Computed values

revPBE gives BaV2O6·H2O (#19) (remark: it relaxed far from the starting structure) a unit cell dimension a of 7.576 Å, a b of 9.200 Å and a c lattice constant of 10.887 Å.
vdW-DF-cx gives CuSe3Br (#53) a unit cell dimension a of 14.340 Å, a b of 4.385 Å and a c lattice constant of 7.662 Å. When it is measured, a = 14.363, b = 4.488, c = 7.696 Å (diffraction, on the paper's own axes).
vdW-DF2 gives orthorhombic SiSe2 a unit cell dimension a of 6.066 Å, a b of 10.181 Å and a c lattice constant of 6.088 Å. In the lab, SiSe2 (Ibam) shows a = 5.998 Å (structure determination, on the paper's own axes).
r²SCAN0 gives MnWO4 (P2/c) a unit cell dimension a of 4.808 Å, a b of 5.743 Å, a c lattice constant of 4.962 Å and a β angle of 91.06 degrees. As measured, MnWO4 (P2/c) has a = 4.83, b = 5.76, c = 4.994 Å (X-ray diffraction, on the paper's own axes).
HSE06 gives BaGd2ZnO5 (Pnma) a unit cell dimension a of 12.467 Å, a b of 5.762 Å and a c lattice constant of 7.169 Å. As measured, it has a = 12.494, b = 5.774, c = 7.157 Å (powder X-ray Rietveld refinement, on the paper's own axes).
r²SCAN+rVV10 gives orthorhombic HfSrO3 (#62) a unit cell dimension a of 5.780 Å, a b of 8.142 Å and a c lattice constant of 5.753 Å. Experiment gives it a = 4.069 Å (perovskite, on the paper's own axes).
PBEsol gives demicheleite-(Cl) (BiSCl) (Pnma) a unit cell dimension a of 7.702 Å and a c lattice constant of 10.059 Å. Experiment gives it a = 7.7, b = 4, c = 9.87 Å (diffraction, on the paper's own axes).
r²SCAN0 gives PbAg7P3S12 (#14) (remark: it relaxed far from the starting structure) a unit cell dimension a of 10.866 Å, a b of 10.039 Å, a c lattice constant of 21.399 Å and a β angle of 118.85 degrees.
LAK gives TaCl3 (#12) a unit cell dimension a of 6.262 Å, a b of 9.990 Å, a c lattice constant of 6.419 Å and a β angle of 106.63 degrees.
revPBE gives hcp Sc a unit cell dimension a of 3.335 Å and a c lattice constant of 5.282 Å. Measurements on it find a = 3.309, c = 5.274 Å (hcp, 298 K).
optB86b-vdW gives B11 AuTi (#129) a unit cell dimension a of 3.325 Å and a c lattice constant of 6.054 Å. Measurements on it find a = 3.335, c = 6.028 Å.
vdW-DF3-opt2 predicts that Ca3Ga3TaSi2O14 (P321) has a unit cell dimension a of 8.114 Å and a c lattice constant of 4.991 Å. When it is measured, a = 8.098, c = 4.977 Å (single crystal, 100 K, single-crystal X-ray diffraction).
PBEsol gives BaSn2S5 (Pccn) a unit cell dimension a of 6.658 Å, a b of 10.637 Å and a c lattice constant of 11.242 Å. In experiments on it, a = 6.674, b = 10.607, c = 11.394 Å (293 K, diffraction, on the paper's own axes).
r²SCAN+D3 predicts that double perovskite EuBa2SbO6 has a unit cell dimension a of 8.489 Å. As measured, it has a = 8.489 Å (diffraction).
optB88-vdW gives Ta5Ge3 (#140) a unit cell dimension a of 6.662 Å and a c lattice constant of 12.071 Å. In experiments on Ta5Ge3 (I4/mcm), a = 6.6, c = 12.01 Å (α, tetragonal).
SCAN predicts that Zn2P2S6 (#12) has a unit cell dimension a of 5.955 Å, a b of 10.318 Å, a c lattice constant of 6.939 Å and a β angle of 106.58 degrees. Experiment gives it a = 5.958, b = 10.325, c = 6.765 Å (monoclinic layered, single crystal, single-crystal XRD, on the paper's own axes).